{"compound": "HfZrO4", "space_group": "Pc", "system": "neutral O vacancy (site 1 of 4), 24-atom cell", "method": "HSE06@PBE", "calculated widest gap near the Fermi level [eV]": 3.157, "calculated gap between filled and empty levels [eV]": 2.076}
{"compound": "AsSbSTe2", "space_group": "R3m, no. 160", "method": "PBEsol", "remark": "doubtful: the k-points may have missed a band edge, or a crossing of bands", "calculated widest gap near the Fermi level [eV]": 0.210, "calculated gap between filled and empty levels [eV]": 0.210}
{"compound": "SnSiC2", "space_group": "I-42d, no. 122", "system": "Pb-on-Sn substitution (PbSn), 1-in-8 replacement", "method": "r2SCAN+rVV10", "calculated widest gap near the Fermi level [eV]": 1.595, "calculated gap between filled and empty levels [eV]": 1.595}
{"compound": "wolframite-type ScTaO4", "space_group": "P2/c, no. 13", "system": "Ca-on-Sc substitution (CaSc), 1-in-4 replacement", "method": "r2SCAN", "calculated widest gap near the Fermi level [eV]": 4.482, "calculated gap between filled and empty levels [eV]": 0.000}
{"compound": "open-framework Si (Si24)", "method": "PBE", "calculated widest gap near the Fermi level [eV]": 0.514, "calculated gap between filled and empty levels [eV]": 0.514, "experimental value": "band gap 1.29 eV (powder, optical absorption edge)"}
{"compound": "SnO2", "system": "nanosheet", "method": "WC", "calculated widest gap near the Fermi level [eV]": 2.627, "calculated gap between filled and empty levels [eV]": 2.627}
{"compound": "Al2PAs", "space_group": "P3m1, no. 156", "system": "neutral As vacancy (VAs), cell size N_atoms = 36", "method": "revPBE+D3", "calculated widest gap near the Fermi level [eV]": 0.991, "calculated gap between filled and empty levels [eV]": 0.000}
{"compound": "Ga3Al3P5As", "space_group": "P3m1, no. 156", "system": "Si-on-P substitution (SiP) (site 1 of 5), 5% Si substitution", "method": "PBEsol", "remark": "doubtful: the moment doesn't fit the electron count, so bands are partly filled on this k-mesh", "calculated widest gap near the Fermi level [eV]": 0.845, "calculated gap between filled and empty levels [eV]": 0.000}
{"compound": "In2PAs", "space_group": "R3m, no. 160", "system": "neutral P vacancy (VP), cell size N_atoms = 28", "method": "HSE06", "calculated widest gap near the Fermi level [eV]": 0.803, "calculated gap between filled and empty levels [eV]": 0.029, "net spin moment of the cell [μB]": 1, "largest spin moment on one atom [μB]": 0.070}
{"compound": "MgCdSSe", "space_group": "P3m1, no. 156", "system": "neutral Mg vacancy (VMg), cell size N_atoms = 36", "method": "r2SCAN+D3(BJ)", "calculated widest gap near the Fermi level [eV]": 1.946, "calculated gap between filled and empty levels [eV]": 0.000}
{"compound": "Pb2SeTe", "space_group": "P-1, no. 2", "system": "Sb-on-Se substitution (SbSe), 1-in-8 replacement", "method": "r2SCAN+rVV10", "calculated widest gap near the Fermi level [eV]": 0.739, "calculated gap between filled and empty levels [eV]": 0.000, "experimental value": "undoped PbSe0.5Te0.5 (alloy, Fm-3m): band gap 0.3 eV (300 K, optical gap)"}
{"compound": "K3Cl2Br", "space_group": "P-6m2, no. 187", "system": "neutral K vacancy (VK) (next to 6 Cl), cell size N_atoms = 24", "method": "PW91", "remark": "doubtful: the moment doesn't fit the electron count, so bands are partly filled on this k-mesh", "calculated widest gap near the Fermi level [eV]": 4.758, "calculated gap between filled and empty levels [eV]": 0.000}
{"compound": "MgCdHgSe3", "space_group": "P3m1", "method": "revPBE", "calculated widest gap near the Fermi level [eV]": 0.340, "calculated gap between filled and empty levels [eV]": 0.340}
{"compound": "ZnZrF6", "space_group": "Fm-3m, no. 225", "system": "O-on-F substitution (OF), 16.7% O substitution", "method": "HSEsol", "calculated widest gap near the Fermi level [eV]": 5.670, "calculated gap between filled and empty levels [eV]": 0.000, "net spin moment of the cell [μB]": 1, "largest spin moment on one atom [μB]": 0.794}
{"compound": "tetragonal BiOBr", "method": "r2SCAN+D4", "calculated widest gap near the Fermi level [eV]": 2.496, "calculated gap between filled and empty levels [eV]": 2.496, "experimental value": "band gap 2.87 eV"}
{"compound": "CdMgBr2I2", "space_group": "Pmm2, no. 25", "method": "r2SCAN+rVV10", "calculated widest gap near the Fermi level [eV]": 2.692, "calculated gap between filled and empty levels [eV]": 2.692}
{"compound": "Ge2As2Te5", "space_group": "P-3m1", "method": "LDA", "calculated widest gap near the Fermi level [eV]": 0.211, "calculated gap between filled and empty levels [eV]": 0.211}
{"compound": "SnSi4Ge5", "space_group": "I-4, no. 82", "system": "B-on-Si substitution (BSi), 8.33% B substitution", "method": "rSCAN", "calculated widest gap near the Fermi level [eV]": 0.658, "calculated gap between filled and empty levels [eV]": 0.000}
{"compound": "rock-salt PbSe", "space_group": "Fm-3m, no. 225", "system": "neutral Pb vacancy (VPb), cell size N_atoms = 32", "method": "PBE", "calculated widest gap near the Fermi level [eV]": 0.404, "calculated gap between filled and empty levels [eV]": 0.000, "experimental value": "undoped PbSe (Fm-3m): band gap 0.26 eV (295 K, optical absorption edge)"}
{"compound": "WMo3Te8", "space_group": "P-6m2, no. 187", "system": "neutral Te vacancy (VTe) (site 4 of 4), cell size N_atoms = 36", "method": "HSE06@PBE", "calculated widest gap near the Fermi level [eV]": 0.819, "calculated gap between filled and empty levels [eV]": 0.819}
{"compound": "In5P3As2", "space_group": "Imm2", "system": "Zn substituting for In (next to 3 As and 1 P), 20% Zn", "method": "r2SCAN", "calculated widest gap near the Fermi level [eV]": 0.565, "calculated gap between filled and empty levels [eV]": 0.000, "experimental value": "In5P3As2 (alloy, F-43m): band gap 0.93 eV (film, 4 K, photoluminescence)"}
{"compound": "Ga4SeS3", "space_group": "P3m1", "system": "under -0.8% of biaxial strain in the (0001) plane", "method": "LDA", "calculated widest gap near the Fermi level [eV]": 1.329, "calculated gap between filled and empty levels [eV]": 1.329}
{"compound": "BC8 C", "system": "substitutional Al dopant (AlC), 1-in-32 replacement", "method": "LDA", "calculated widest gap near the Fermi level [eV]": 1.629, "calculated gap between filled and empty levels [eV]": 0.000, "experimental value": "undoped C (phase not stated): band gap 5.47 eV (300 K)"}
{"compound": "HgZnS2", "space_group": "R3m", "method": "SCAN", "calculated widest gap near the Fermi level [eV]": 0.655, "calculated gap between filled and empty levels [eV]": 0.655}